{"compound": "rubidium manganese phosphide RbMnP", "space_group": "P4/nmm, tetragonal", "method": "Boltzmann equation in r²SCAN+rVV10", "share of the lattice thermal conductivity that is tunnelling between modes at 300 K by the Boltzmann equation in r2SCAN [%]": 1.00, "ratio of the lattice thermal conductivity in r2SCAN with dispersion forces at 300 K in the best direction to that in the worst": 4.3, "mean width of the phonons, as a share of their frequency, in r2SCAN with dispersion forces at 300 K [%]": 1.0}
{"compound": "Ca2Al2SnSi6O18(OH)2·2H2O", "space_group": "P21/c", "method": "Boltzmann equation in r²SCAN", "share of the lattice thermal conductivity that is tunnelling between modes at 300 K by the Boltzmann equation in r2SCAN [%]": 28.00, "mean width of the phonons, as a share of their frequency, at 300 K by the Boltzmann equation in r2SCAN [%]": 4.00}
{"compound": "GaSi2Se", "space_group": "P3m1", "method": "Boltzmann equation in r²SCAN+rVV10", "share of the lattice thermal conductivity that is tunnelling between modes at 300 K by the Boltzmann equation in r2SCAN [%]": 0.64, "ratio of the lattice thermal conductivity in r2SCAN with dispersion forces at 300 K in the best direction to that in the worst": 34.9, "lattice thermal conductivity in its worst direction at 300 K by the Boltzmann equation in r2SCAN [W/(m K)]": 0.93, "mean width of the phonons, as a share of their frequency, in r2SCAN with dispersion forces at 300 K [%]": 0.5, "mean lattice thermal conductivity at 300 K by the Boltzmann equation in r2SCAN [W/(m K)]": 22.07}
{"compound": "Mo2SiSe2S4", "space_group": "P3m1, trigonal", "method": "Boltzmann equation in r²SCAN+rVV10", "share of the lattice thermal conductivity that is tunnelling between modes at 300 K by the Boltzmann equation in r2SCAN [%]": 0.00, "ratio of the best direction's lattice thermal conductivity to the worst's at 300 K by the Boltzmann equation in r2SCAN": 59.55, "lattice thermal conductivity in its worst direction at 300 K by the Boltzmann equation in r2SCAN [W/(m K)]": 0.96, "mean width of the phonons, as a share of their frequency, at 300 K by the Boltzmann equation in r2SCAN [%]": 0.50, "mean lattice thermal conductivity in r2SCAN (with dispersion forces for layers and chains) at 300 K [W/(m K)]": 38.4}
{"compound": "potassium nickel fluoride KNiF5", "space_group": "P2_1/c, monoclinic", "method": "Boltzmann equation in r²SCAN", "share of the lattice thermal conductivity that is tunnelling between modes at 300 K by the Boltzmann equation in r2SCAN [%]": 25.00, "ratio of the best direction's lattice thermal conductivity to the worst's at 300 K by the Boltzmann equation in r2SCAN": 1.91, "lattice thermal conductivity in its worst direction at 300 K by the Boltzmann equation in r2SCAN [W/(m K)]": 0.62, "mean width of the phonons, as a share of their frequency, at 300 K by the Boltzmann equation in r2SCAN [%]": 3.90, "mean lattice thermal conductivity in r2SCAN at 300 K [W/(m K)]": 0.90}
{"compound": "ordered Cd0.5Zn0.5Se0.5S0.5", "space_group": "R3m, rhombohedral", "method": "Boltzmann equation in r²SCAN", "share of the lattice thermal conductivity that is tunnelling between modes at 300 K by the Boltzmann equation in r2SCAN [%]": 1.92, "ratio of the best direction's lattice thermal conductivity to the worst's at 300 K by the Boltzmann equation in r2SCAN": 1.09, "lattice thermal conductivity in its worst direction at 300 K by the Boltzmann equation in r2SCAN [W/(m K)]": 5.41, "mean width of the phonons, as a share of their frequency, at 300 K by the Boltzmann equation in r2SCAN [%]": 3.27, "mean lattice thermal conductivity at 300 K by the Boltzmann equation in r2SCAN [W/(m K)]": 5.57}
{"compound": "chalcopyrite CuGaS2", "method": "Boltzmann equation in r²SCAN", "share of the lattice thermal conductivity that is tunnelling between modes at 300 K by the Boltzmann equation in r2SCAN [%]": 1.52, "ratio of the best direction's lattice thermal conductivity to the worst's at 300 K by the Boltzmann equation in r2SCAN": 1.14, "lattice thermal conductivity in its worst direction at 300 K by the Boltzmann equation in r2SCAN [W/(m K)]": 10.58, "mean width of the phonons, as a share of their frequency, at 300 K by the Boltzmann equation in r2SCAN [%]": 2.77, "mean lattice thermal conductivity in r2SCAN at 300 K [W/(m K)]": 11.1, "measured": "thermal conductivity 9.3 W/(m K) (295 K)"}
{"compound": "ordered ZnSnSb1.5P0.5", "space_group": "C2, monoclinic", "method": "Boltzmann equation in r²SCAN+rVV10", "share of the lattice thermal conductivity that is tunnelling between modes at 300 K by the Boltzmann equation in r2SCAN [%]": 0.58, "ratio of the best direction's lattice thermal conductivity to the worst's at 300 K by the Boltzmann equation in r2SCAN": 1.08, "lattice thermal conductivity in its worst direction at 300 K by the Boltzmann equation in r2SCAN [W/(m K)]": 10.17, "mean width of the phonons, as a share of their frequency, at 300 K by the Boltzmann equation in r2SCAN [%]": 0.79, "mean lattice thermal conductivity in r2SCAN with dispersion forces at 300 K [W/(m K)]": 10.54}
{"compound": "CsRbInSb2", "space_group": "Cmcm", "method": "Boltzmann equation in r²SCAN+rVV10", "share of the lattice thermal conductivity that is tunnelling between modes at 300 K by the Boltzmann equation in r2SCAN [%]": 26.00, "ratio of the best direction's lattice thermal conductivity to the worst's at 300 K by the Boltzmann equation in r2SCAN": 3.01, "lattice thermal conductivity in its worst direction at 300 K by the Boltzmann equation in r2SCAN [W/(m K)]": 0.18, "mean width of the phonons, as a share of their frequency, at 300 K by the Boltzmann equation in r2SCAN [%]": 4.10, "mean lattice thermal conductivity in r2SCAN with dispersion forces at 300 K [W/(m K)]": 0.34}
{"compound": "ordered Mg0.25Hg0.25Cd0.5Se", "space_group": "I-42m, tetragonal", "method": "Boltzmann equation in r²SCAN+rVV10", "share of the lattice thermal conductivity that is tunnelling between modes at 300 K by the Boltzmann equation in r2SCAN [%]": 7.70, "ratio of the best direction's lattice thermal conductivity to the worst's at 300 K by the Boltzmann equation in r2SCAN": 1.05, "lattice thermal conductivity in its worst direction at 300 K by the Boltzmann equation in r2SCAN [W/(m K)]": 1.32, "mean width of the phonons, as a share of their frequency, at 300 K by the Boltzmann equation in r2SCAN [%]": 3.64, "mean lattice thermal conductivity at 300 K by the Boltzmann equation in r2SCAN [W/(m K)]": 1.36}
{"compound": "AgIn(SeO4)2", "space_group": "C2/m", "method": "Boltzmann equation in r²SCAN", "share of the lattice thermal conductivity that is tunnelling between modes at 300 K by the Boltzmann equation in r2SCAN [%]": 27.09, "ratio of the best direction's lattice thermal conductivity to the worst's at 300 K by the Boltzmann equation in r2SCAN": 2.45, "lattice thermal conductivity in its worst direction at 300 K by the Boltzmann equation in r2SCAN [W/(m K)]": 0.68, "mean width of the phonons, as a share of their frequency, at 300 K by the Boltzmann equation in r2SCAN [%]": 6.05, "mean lattice thermal conductivity at 300 K by the Boltzmann equation in r2SCAN [W/(m K)]": 1.13}
{"compound": "ordered Sn0.1Ge0.5Si0.4", "space_group": "P2_1, monoclinic", "method": "Boltzmann equation in r²SCAN", "share of the lattice thermal conductivity that is tunnelling between modes at 300 K by the Boltzmann equation in r2SCAN [%]": 0.46, "ratio of the best direction's lattice thermal conductivity to the worst's at 300 K by the Boltzmann equation in r2SCAN": 1.09, "lattice thermal conductivity in its worst direction at 300 K by the Boltzmann equation in r2SCAN [W/(m K)]": 34.56, "mean width of the phonons, as a share of their frequency, at 300 K by the Boltzmann equation in r2SCAN [%]": 0.23, "mean lattice thermal conductivity in r2SCAN at 300 K [W/(m K)]": 36.3}
{"compound": "mercury tantalum oxide HgTaO3", "space_group": "I4_122, tetragonal", "method": "Boltzmann equation in r²SCAN", "share of the lattice thermal conductivity that is tunnelling between modes at 300 K by the Boltzmann equation in r2SCAN [%]": 19.30, "ratio of the best direction's lattice thermal conductivity to the worst's at 300 K by the Boltzmann equation in r2SCAN": 1.20, "lattice thermal conductivity in its worst direction at 300 K by the Boltzmann equation in r2SCAN [W/(m K)]": 2.11, "mean width of the phonons, as a share of their frequency, in r2SCAN at 300 K [%]": 2.4, "mean lattice thermal conductivity in r2SCAN at 300 K [W/(m K)]": 2.4}
{"compound": "PtSiS", "space_group": "Pbca, orthorhombic", "method": "Boltzmann equation in r²SCAN+rVV10", "share of the lattice thermal conductivity that is tunnelling between modes at 300 K by the Boltzmann equation in r2SCAN [%]": 0.32, "ratio of the best direction's lattice thermal conductivity to the worst's at 300 K by the Boltzmann equation in r2SCAN": 1.51, "lattice thermal conductivity in its worst direction at 300 K by the Boltzmann equation in r2SCAN [W/(m K)]": 21.41, "mean width of the phonons, as a share of their frequency, at 300 K by the Boltzmann equation in r2SCAN [%]": 0.28, "mean lattice thermal conductivity in r2SCAN with dispersion forces at 300 K [W/(m K)]": 28.1}
{"compound": "ordered Ge0.75Si0.25O2", "space_group": "P3_221, trigonal", "method": "Boltzmann equation in r²SCAN", "share of the lattice thermal conductivity that is tunnelling between modes at 300 K by the Boltzmann equation in r2SCAN [%]": 10.59, "ratio of the best direction's lattice thermal conductivity to the worst's at 300 K by the Boltzmann equation in r2SCAN": 2.45, "lattice thermal conductivity in r2SCAN at 300 K in the worst direction [W/(m K)]": 3.50, "mean width of the phonons, as a share of their frequency, at 300 K by the Boltzmann equation in r2SCAN [%]": 1.61, "mean lattice thermal conductivity at 300 K by the Boltzmann equation in r2SCAN [W/(m K)]": 5.18}